Formula & Space group & System & Method & Result & observed \\
\hline
orthorhombic Mg$_{3}$Sc$_{5}$MnSi$_{6}$ & No. 38 & near pair & DFT-r2SCAN & a-axis lattice constant 11.63 Å; unit cell dimension b 9.729 Å; c-axis length 9.655 Å; shortest Mn–Mn distance 3.482 Å & - \\
KNbO3 & P4mm & Co substituting for Nb, 16.7% Co & DFT-PBEsol & a-axis lattice constant 3.972 Å; c-axis length 3.929 Å; ⟨d⟩ from the doped site to its 6 NNs 1.884 Å; relative change in volume per atom -3.144 % & - \\
rhombohedral Al$_{6}$Ge$_{5}$ & No. 167 & substitutional nickel on the aluminum site, on 1 of 24 sublattice sites & DFT-r2SCAN & a-axis lattice constant 11.36 Å; c-axis length 11.69 Å; ⟨d⟩ from the doped site to its 5 NNs 2.432 Å; relative change in volume per atom -0.997 % & - \\
Ru7B3 & P63mc & Pt substituting for Ru (site 1 of 3), 1 in 28 & DFT-r2SCAN & a-axis lattice constant 7.476 Å; c-axis length 4.702 Å; ⟨d⟩ from the doped site to its 3 NNs 2.204 Å; relative change in volume per atom 0.406 % & - \\
L12 Pt$_{3}$Ag & - & substitutional lead on the silver site, 25% Pb doping & DFT-r2SCAN & a-axis lattice constant 4.005 Å; ⟨d⟩ from the doped site to its 12 NNs 2.852 Å; relative change in volume per atom 2.449 % & - \\
orthorhombic CaSeO$_{4}$ & No. 64 & - & DFT-HSE06 & a-axis lattice constant 7.231 Å; unit cell dimension b 14.50 Å; c-axis length 6.415 Å & a = 7.192, b = 14.404, c = 6.398 Å (single crystal, single-crystal X-ray diffraction, on the paper's own axes) \\
hexagonal PdAu$_{6}$Sn & No. 187 & substitutional aluminum on the tin site, on 1 of 6 sublattice sites & DFT-r2SCAN & a-axis lattice constant 5.807 Å; c-axis length 4.825 Å; ⟨d⟩ from the doped site to its 12 NNs 2.852 Å; relative change in volume per atom -0.893 % & - \\
chalcopyrite ZnSnN$_{2}$ & - & - & DFT-r2SCAN & a-axis lattice constant 4.747 Å; c-axis length 9.569 Å & - \\